Simulation summary

Calculations on Ti₂Si₃C₅ (No. 160) (uniaxially strained by +1.6% along [11̄00]) with SevenNet-l3i5+D3(BJ) (machine-learned potential) yield a V/N of 11.3 Å^3/atom.
With DFT (PBEsol), we obtain for CsCl-type TmCd a DOS within ~0.2 eV of EF of 4.160 states/eV per atom, a mean Fermi speed of 0.885 10⁵ m/s, a spin polarization ratio near the Fermi energy of -85.97 % and a max. atomic spin moment ms of 1.288 μB.
Calculations on Zr₃GeO₈ (No. 71) (uniaxially strained by -1% along [010]) with r2SCAN meta-GGA yield a calculated smallest valence-to-conduction band gap at the same k-point of 2.603 eV.
With DFT (PBEsol), we obtain for Cs₂ZnSeSO₆ (No. 166) (R3̄m atomic arrangement with 100% mixed pairs) a ΔE relative to the R3m configuration of 1.651 meV/atom.
Calculations on TiNbSi₄ (No. 38) with DFT (PBEsol) yield a cell length a of 3.577 Å, a unit-cell edge length b of 3.524 Å, a lattice parameter c of 13.58 Å, a mass density of 4.912 g/cm^3, an average nearest-neighbor distance ⟨dNN⟩ of 2.502 Å and a minimum first-shell distance around Ti of 2.565 Å.
With SevenNet-0 (machine-learned potential), we obtain for WZr₄C₅ (No. 166) a heat of formation of -0.70 eV per atom.
With DFT-LDA, we obtain for BiSbSe₂Te (No. 160) (ε_biax = -1.2% in the (0001) plane) (remark: without LO-TO splitting) a maximum zone-center phonon frequency (no LO-TO splitting) of 186 cm-1. As measured, unstrained BiSbSe2Te (R3m) has a highest zone-centre phonon of 186.6 cm⁻¹ (5 K, polarised Raman scattering).
With PBE+D3(BJ), we obtain for In8TeS3Se4 (P3m1) a V/N of 29.0 Å^3/atom.
Calculations on TlLiOS (No. 129) with DFT-LDA (remark: doubtful) yield a DOS within ~0.2 eV of EF of 0.114 states/eV per atom.
With HSE06@PBE, we obtain for K₅AgS₃ (No. 189) (ε_biax = -3% in the (0001) plane) a calculated smallest valence-to-conduction band gap at the same k-point of 2.287 eV.
With DFT (PBE), we obtain for IrPt3Si4 (Pm) a heat of formation of -0.71 eV per atom.
Calculations on lacunar spinel V₄GeS₈ with r2SCAN meta-GGA yield a calculated band gap Eg of 0.00 eV. Measurements on it find a band gap of 0.35 eV (cubic lacunar spinel, single crystal, 300 K, infrared reflectivity).
Calculations on a 2D slab of InTe (using the InSe cell parameters) with HSE06 hybrid DFT yield an electron affinity of 3.39 eV.
Calculations on Zr₄CP₄ (No. 139) (ε_biax = -0.75% in the (001) plane) with DFT (PBEsol) yield a cell length a of 4.551 Å, a lattice parameter c of 20.38 Å, a mass density of 3.941 g/cm^3, an average nearest-neighbor distance ⟨dNN⟩ of 2.432 Å, a minimum first-shell distance around Zr of 2.276 Å and a d_max from Zr to its first coordination shell of 2.531 Å.
With r2SCANh, we obtain for Sr₂TiSnO₆ (No. 123) (using the Ba₂TiSnO₆ cell parameters) a calculated smallest valence-to-conduction band gap at the same k-point of 3.484 eV.
With WC, we obtain for CoFe (No. 35) (ε_biax = +4.5% in the (010) plane, all other strains zero) a total density of states (TDOS) at EF of 0.998 states/eV per atom, a spin polarization ratio near the Fermi energy of -69.72 % and a max. atomic spin moment ms of 2.656 μB. Experimentally, unstrained CoFe (Pm-3m) has an ordered moment of 2.9 μB (for Fe).